First-principles data

Formula  Symmetry  Case  Method  Remark  Result  measured
TiZr2C2  Immm  in the HfZr2C2 lattice  r2SCAN  -  bulk modulus B 127 GPa  -
UMn2Ge2  I4/mmm  -  PBEsol  doubtful: the average over energy may be far from the value at the Fermi level itself, and can even change the other way  average DOS within approximately ±0.2 eV of the Fermi level 1.611 states/eV per atom  -
Co2AuSn  P4/mmm  -2% biaxial strain in the (100) plane  PBEsol  without LO-TO splitting  maximum zone-center phonon frequency (no LO-TO splitting) 252 cm-1  -
RhIn2  I4/mcm  -  MACE-MPA-0 (machine-learned potential)  -  shear modulus (VRH average) 40.29 GPa; Young's modulus E in the Hill approximation 101.9 GPa; elastic modulus C11 117.3 GPa; elastic modulus C12 69.69 GPa; elastic modulus C13 35.18 GPa; elastic modulus C33 134.3 GPa  -
Ta2WZrSe8  P-6m2  -  HSE06+D3(BJ)  -  calculated energy band gap 0.00 eV  -
TaVW2C3  R3m  -  r2SCAN  -  calculated energy band gap 0.00 eV  -
Hf7Ru  I4/mmm  -  MACE-MPA-0 (machine-learned potential)  doubtful: it relaxed to a cell whose proportions differ from the given one's by over 8%  shear modulus (VRH average) 28.17 GPa; Young's modulus E in the Hill approximation 78.36 GPa; elastic modulus C11 154.6 GPa; elastic modulus C12 93.82 GPa; elastic modulus C13 109.0 GPa; elastic modulus C33 143.8 GPa  -
LiNi2  Imma  -  MACE-MPA-0 (machine-learned potential)  -  cell volume per atom 10.9 A^3/atom  -
Hf3TiCr2Si4  Amm2  -  HSE06  -  cell volume per atom 15.4 A^3/atom  -
HfNiGe2  Pmn21  +3% isotropic strain within the (100) plane  SCAN  -  average DOS within approximately ±0.2 eV of the Fermi level 0.426 states/eV per atom  -
TiWMoCo5  Amm2  -  r2SCAN  -  net magnetic moment μ 0.46 μ_B/atom  -
Li2HgGeS2Se2  Fmm2  -  HSE06  -  unit-cell parameter a 7.954 Å; b 8.125 Å; c 11.36 Å; density ρ 4.609 g/cm3; nearest-neighbor distance averaged over all atoms 2.357 Å; shortest S–neighbor distance in the first coordination shell 2.231 Å  -
NaClF6  R-3  -  PET-MAD-S 1.6+D3(BJ) (machine-learned potential)  -  cell volume per atom 12.2 A^3/atom  -
NpBr4  I41/amd  -  SevenNet-0 (machine-learned potential)  -  formation energy from the elements -1.36 eV per atom  NpBr4 (C2/m): formation enthalpy = -183 kcal/mol (298 K)
La2ScGaO6  C2/m  -  SevenNet-l3i5 (machine-learned potential)  -  bulk modulus B 156 GPa  -
Ge2Bi2Te5  Cm  +0.8% isotropic strain within the (100) plane  PBEsol  -  strain energy E_s 1.105 meV atom⁻¹; mean in-plane normal stress in the tension-positive convention 0.758 GPa  -
Cs3PSeS2  Cm  Cm ordering, 33% unlike pairs  PET-MAD-S 1.6 (machine-learned potential)  -  formation energy from the elements -1.11 eV per atom  -
Zr4Co3NiSi4  Pm  -  PET-MAD-S 1.6 (machine-learned potential)  -  cell volume per atom 14.7 A^3/atom  -
SrVAsO6  P312  -  LDA  -  average electron effective mass 0.98 m0  -
Pb7SiC4  P3m1  -  PET-MAD-S 1.6 (machine-learned potential)  -  bulk modulus B 43 GPa  -
MnGa2Se4  I-4  +0.5% uniaxial strain along [001]  r2SCAN  -  largest local spin magnetic moment μ_spin 4.382 Bohr magnetons; median optical transition energy 5.419 eV; strain energy E_s 0.067 meV atom⁻¹; axial stress under uniaxial loading (tensile positive) 0.157 GPa  unstrained MnGa2Se4 (I-4): ordered moment = 4.8 μB (for Mn, neutron powder diffraction at 4.2 and 3 K)
Lu2CoGa8  P4/mmm  -  PBEsol  -  average DOS within approximately ±0.4 eV of the Fermi level 0.335 states/eV per atom  -
Ga3AlBSb5  R3m  +2% isotropic strain within the (0001) plane  HSE06  -  calculated energy band gap 0.00 eV  -
BeHg3S4  P-43m  -1.2% isotropic strain within the (001) plane  vdW-DF3-opt1  doubtful: the gap is so narrow that the bands may be inverted  hole eff. mass (directional harmonic avg.) 0.853 m0  -